First-principles data

HSE06 predicts that the (010) surface of YWN3 (space group Ama2) (7.2 Å film) has an electron affinity χ of 2.5 eV. TASK predicts that Cl substituting for O in Cs₂TeO₂F₄ (space group #12) (1 out of 8) has a total spin moment per cell of 1 Bohr magnetons and a largest on-site spin moment of 0.270 Bohr magnetons. LDA (VWN) predicts that fluorite neptunium(IV) oxide has a net spin moment of 1.0 μB/atom. r2SCAN+D3(BJ) gives ordered Sn₀.₆₂₅Ge₀.₃₇₅P (space group #8) a mean interatomic distance between germanium and its 4 nearest neighbouring atoms of 2.441 Å and a mean interatomic distance between tin and its 4 nearest neighbouring atoms of 2.568 Å. LDA gives ScZnGa₅ (space group #123) a density of states within about 0.4 eV of the Fermi energy of 0.359 states/eV per atom. HSE06 gives Se substituting for O in delafossite silver aluminum oxide (space group #166) (1 out of 26) a theoretical largest Eg near the Fermi energy of 2.568 eV and a theoretical highest occupied to lowest unoccupied eigenvalue gap of 2.568 eV. When undoped AgAlO2 (R-3m) is measured, the optical gap is 3.6 eV (powder, diffuse reflectance). MS-PBEl gives Ta₃Mo₅C₄N₄ (space group #8) a density of states within about 0.4 eV of the Fermi energy of 0.312 states/eV per atom. rev-vdW-DF2 predicts that ordered ScHf₂.₅Zr₀.₅N₄ (space group #139) (remark: doubtful: it includes the strain energy of another functional's geometry) has a formation energy per atom of -2.1 eV/atom.